Task: estimate the HSE06 result for FrFeF6 (R-3m) (on the lattice of FrRuF6) (remark: without LO-TO splitting).
Answer: highest Γ-point phonon frequency 683 cm⁻¹

Task: estimate the PBEsol+D3(BJ) result for germanium(IV) fluoride (GeF4) (I-43m, no. 217) (pressure: 3 GPa) (remark: without LO-TO splitting).
Answer: highest Γ-point phonon frequency 724 cm⁻¹

Task: estimate the HSE12s result for Ca2InSn (P4/mmm, no. 123) (remark: without LO-TO splitting).
Answer: highest Γ-point phonon frequency 212 cm⁻¹

Task: estimate the MACE-MPA-0 (machine-learned potential) result for LaScNi2Sn2 (P-3m1, no. 164) ([11-20]–[0001] shear strain: +2.25%) (remark: without LO-TO splitting).
Answer: highest Γ-point phonon frequency 220 cm⁻¹

Task: estimate the BEEF-vdW result for ScAlN2 (R3m, no. 160) (under biaxial strain of +2% in the (0001) plane) (remark: without LO-TO splitting).
Answer: highest Γ-point phonon frequency 662 cm⁻¹

Task: estimate the PBEsol result for Zn2Cd3SSe4 (Imm2, no. 44) (+1.5% biaxial strain parallel to (001), zero out-of-plane strain) (remark: without LO-TO splitting).
Answer: highest Γ-point phonon frequency 272 cm⁻¹

Task: estimate the PBEsol result for Sr2Mn2OTe2F2 (I4/mmm, no. 139) (using the Sr2Mn2OSe2F2 cell parameters) (remark: without LO-TO splitting).
Answer: highest Γ-point phonon frequency 391 cm⁻¹

Q: What does r2SCAN give for K2Mg2PSb (P4mm, no. 99) (remark: without LO-TO splitting)?
A: The highest Γ-point phonon frequency is 307 cm⁻¹.

Q: What does r²SCAN+rVV10 give for Sn2SSeTe2 (P3m1, no. 156) (remark: without LO-TO splitting)?
A: The highest Γ-point phonon frequency is 284 cm⁻¹.

Q: What does HSE06 give for YHf2N3 (P-3m1, no. 164) (under uniaxial strain of -2% in the [0001] direction) (remark: without LO-TO splitting)?
A: The highest Γ-point phonon frequency is 542 cm⁻¹.

As measured, GeAs (C2/m) has a highest zone-centre phonon of 308 cm⁻¹ (single crystal, polarized Raman).
Q: What does PBEsol give for germanium monoarsenide (GeAs) (I4mm, no. 107) (remark: without LO-TO splitting)?
A: The highest Γ-point phonon frequency is 225 cm⁻¹.

Experimentally, Si (diamond, Fd-3m) has a highest zone-centre phonon of 520.2 cm⁻¹ (single crystal, 298 K, Raman scattering).
Q: What does SevenNet-l3i5 (machine-learned potential) give for open-framework elemental silicon (Si24) (Cmcm, no. 63) (remark: without LO-TO splitting)?
A: The highest Γ-point phonon frequency is 444 cm⁻¹.

Task: estimate the SevenNet-l3i5 (machine-learned potential) result for Mg8Cu2AlZn (P422, no. 89) (under uniaxial strain of +0.5% in the [001] direction) (remark: without LO-TO splitting).
Answer: highest Γ-point phonon frequency 282 cm⁻¹

Task: estimate the PBEsol result for InB5P3Sb3 (P3m1, no. 156) (remark: without LO-TO splitting).
Answer: highest Γ-point phonon frequency 780 cm⁻¹

Task: estimate the PBEsol result for MgScPtAu (F-43m, no. 216) (remark: without LO-TO splitting).
Answer: highest Γ-point phonon frequency 273 cm⁻¹

Measurements on CuS (hexagonal, P63/mmc) find a highest zone-centre phonon of 474 cm⁻¹ (film, Raman spectroscopy).
Task: estimate the PET-OMat-S (machine-learned potential) result for cupric sulfide (CuS) (P63mc, no. 186) (remark: without LO-TO splitting).
Answer: highest Γ-point phonon frequency 315 cm⁻¹

Q: What does PBEsol give for tristrontium dibismuthide (Sr3Bi2) (R-3, no. 148) (remark: without LO-TO splitting)?
A: The highest Γ-point phonon frequency is 137 cm⁻¹.

Task: estimate the r2SCAN result for In5NP3As (Imm2) (-1% uniaxial strain along [100]) (remark: without LO-TO splitting).
Answer: highest Γ-point phonon frequency 405 cm⁻¹

Task: estimate the PBEsol result for GdTaO4 (P2/c) (remark: without LO-TO splitting).
Answer: highest Γ-point phonon frequency 792 cm⁻¹

Q: What does vdW-DF give for Ca3ZnO4 (I4/mmm, no. 139) (remark: without LO-TO splitting)?
A: The highest Γ-point phonon frequency is 418 cm⁻¹.

Q: What does PET-OMAD-S (machine-learned potential) give for Pb4SSe2Te (C2/m, no. 12) (remark: without LO-TO splitting)?
A: The highest Γ-point phonon frequency is 170 cm⁻¹.

Task: estimate the PET-OMAD-S (machine-learned potential) result for InTeS (Cmcm, no. 63) (remark: without LO-TO splitting).
Answer: highest Γ-point phonon frequency 248 cm⁻¹

Q: What does HSE06 give for V5Fe (P4/mmm) (remark: without LO-TO splitting)?
A: The highest Γ-point phonon frequency is 347 cm⁻¹.

Task: estimate the PET-OMAD-S (machine-learned potential) result for Cs2HgGeSe4 (I-4, no. 82) (remark: without LO-TO splitting).
Answer: highest Γ-point phonon frequency 259 cm⁻¹

Task: estimate the MACE-MPA-0 (machine-learned potential) result for MoIr2Cu (I4/mmm, no. 139) (remark: without LO-TO splitting).
Answer: highest Γ-point phonon frequency 196 cm⁻¹

As measured, InN (F-43m) has a highest zone-centre phonon of 457 cm⁻¹ (film, Raman scattering).
Q: What does GFN1-xTB (tight binding) give for indium(III) nitride (InN) (remark: without LO-TO splitting)?
A: The highest Γ-point phonon frequency is 432 cm⁻¹.

Task: estimate the r2SCAN result for GaAlNAs (P-4m2, no. 115) (remark: without LO-TO splitting).
Answer: highest Γ-point phonon frequency 565 cm⁻¹

Task: estimate the PBEsol result for Tc2As3P5 (P1) (on the lattice of Mn2As3P5) (remark: without LO-TO splitting).
Answer: highest Γ-point phonon frequency 539 cm⁻¹

Q: What does HSE06 give for CaLaCu2As2 (P-3m1) (remark: without LO-TO splitting)?
A: The highest Γ-point phonon frequency is 227 cm⁻¹.

When TiO2 (rutile, P42/mnm) is measured, the highest zone-centre phonon is 826 cm⁻¹ (Raman-active B2g mode).
Task: estimate the PBEsol result for titania (TiO2) (Pnma, no. 62) (remark: without LO-TO splitting).
Answer: highest Γ-point phonon frequency 711 cm⁻¹

Q: What does r2SCAN give for Co4PtAl5 (P4/mmm, no. 123) ([110]–[001] shear strain: +3.38%) (remark: without LO-TO splitting)?
A: The highest Γ-point phonon frequency is 425 cm⁻¹.

Q: What does r2SCAN give for Ba2CaNbO6 (C2/m) (-1.5% uniaxial strain along [100]) (remark: without LO-TO splitting)?
A: The highest Γ-point phonon frequency is 756 cm⁻¹.